Calculated properties

PBE run on YTaC2 (yttrium tantalum carbide) [R-3m], C-site B, 1 out of 14 finished: substitution energy = 1.0 eV
SevenNet-l3i5 (machine-learned potential) run on CdHg2ZnS4 (cadmium mercury zinc sulfide) [Amm2] finished: speed of sound (shear waves, polycrystal) = 1.647 km s⁻¹, Debye temperature from elastic constants = 188.7 K
PBEsol run on SrPtIn2 [Cmcm] finished: electronic density of states near the Fermi level (within about 0.2 eV) = 0.422 states/eV per atom
SevenNet-l3i5 (machine-learned potential) run on 1T-Se2Ti, Ti-site Zr, 1 out of 9 (remark: doubtful: it includes the strain energy of another functional's geometry) finished: substitution energy = -0.4 eV
LDA run on AsGa3P2 [Cm], neutral Ga vacancy (site 4 of 6), 36-atom host supercell (remark: doubtful: the moment doesn't fit the electron count, so bands are partly filled on this k-mesh) finished: net μ_spin per cell = 0.500 Bohr magnetons, largest local magnetic moment (spin contribution) = 0.051 Bohr magnetons
PET-OMat-S (machine-learned potential) run on TiMo3CN3 [P3m1], neutral Mo vacancy (site 2 of 3), 32-atom cell, from the pure elements finished: formation energy = 3.8 eV
PBE run on CrCl3 (chromium chloride), nanosheet finished: ionization potential = 6.7 eV
MS2 run on TiSi2 (titanium silicide), film, in (001) orientation,, with a thickness of about 9 Å finished: work function φ = 3.6 eV
LAK run on HPbOCl [C2/m], sheet, 1 layer finished: CBM depth below vacuum = 2.2 eV
PBEsol run on GaAl4As5 (gallium aluminum arsenide) [Imm2] finished: volume = 23 Å^3/atom
PBE run on GeSi4 [C2/m], (100) surface, 11.3 Å film, hydrogen-capped finished: ionization potential = 4.8 eV
PBEsol run on AgCu7O4 (silver copper oxide) [P2/m], neutral Cu vacancy (site 4 of 4), 24-atom cell, chemical potentials of the pure elements finished: formation energy = 0.8 eV
rev-vdW-DF2 run on InGaSe2 (indium gallium selenide) [P-3m1] (remark: doubtful: the gap is so narrow that the bands may be inverted) finished: harmonic average of the effective mass of holes over crystal directions = 0.105 mₑ
optB86b-vdW run on TiAlO3 [R3c] (remark: doubtful: it includes the strain energy of another functional's geometry) finished: formation enthalpy = -3.1 eV atom⁻¹
r2SCAN run on Ag2As2S3Se2Te [Cm] (remark: doubtful: it includes the strain energy of another functional's geometry) finished: alloy formation enthalpy from the Cm parent compounds Ag2As2S3Te3 and Ag2As2S3Se3 = -0.992 meV per atom
PBEsol run on fluorite CaF2 finished: computed largest gap near E_F = 7.297 eV, computed HOMO-LUMO gap = 7.297 eV [measured: optical gap 11.11 eV (single crystal, synchrotron normal-incidence reflectance)]
PW91 run on Cs2Se3 (cesium selenide) [Cmc21], (100) slab, 4.1 Å thick finished: CBM depth below vacuum = 3.1 eV
Stillinger-Weber (force field) run on Cd4S2SeTe [Pm] finished: incompressibility = 54 GPa
HSE06@PBE run on CdHgS2 (cadmium mercury sulfide) [R3m], (11-20) slab, 8.3 Å thick finished: computed minimum vertical band gap = 1.986 eV
PBE run on CaF2-type CoSi2(111) surface, 12.4 Å thick finished: electronic density of states near the Fermi level (within about 0.2 eV) = 0.535 states/eV per atom
SevenNet-0+D3(BJ) (machine-learned potential) run on 4H-SnS2 [P63mc], sheet, 1 layer finished: formation enthalpy = -0.5 eV atom⁻¹
PBEsol+D3 run on B2 ClRb(110) surface, 11.0 Å thick finished: CBM depth below vacuum = 0.4 eV [measured: ClRb (Fm-3m): electron affinity 0.5 eV (film, photoelectric yield with synchrotron radiation)]
SevenNet-0 (machine-learned potential) run on LuVS4 [I41/amd] finished: formation enthalpy = -1.1 eV atom⁻¹
GFN1-xTB (tight binding) run on Ti3Se4 [P63/m] (remark: doubtful: it relaxed to a cell whose proportions differ from the given one's by over 8%) finished: electronic density of states near the Fermi level (within about 0.4 eV) = 2.363 states/eV per atom
PBEsol run on NiAs-type CrTe [P63/mmc], (11-20) surface, 10.1 Å film finished: work function φ = 4.2 eV
r2SCAN+D3(BJ) run on Ga4SSe3 [Pm], Se-site Br (site 3 of 3), 1 out of 12 finished: cell parameter a = 6.448 Å, unit-cell edge length b = 3.718 Å, c-axis lattice parameter = 8.201 Å, mean distance between the dopant and its 3 nearest neighbours = 2.637 Å, relative change in mean atomic volume = -0.034 %
PBE+D3(BJ) run on Cd-Be-Au compound CdBe4Au3 [R3] finished: electronic density of states near the Fermi level (within about 0.4 eV) = 0.186 states/eV per atom
PET-OMat-S+D3(BJ) (machine-learned potential) run on In5P4Sb [R3m] finished: formation enthalpy = -0.1 eV atom⁻¹
PBEsol run on MgO (magnesium oxide), film, in (001) orientation,, thickness ~8 Å, Ni replacing the outermost Mg atoms finished: work function φ = 4.7 eV
r2SCAN run on CoGeNiSi [Pmc21] finished: electronic density of states near the Fermi level (within about 0.2 eV) = 0.323 states/eV per atom
PBE run on CdHgSeTe [R3m] finished: cell parameter a = 4.566 Å, c-axis lattice parameter = 22.28 Å
r2SCAN+rVV10 run on MoSSe [Cm], sheet, 2 layers finished: ionization potential = 5.5 eV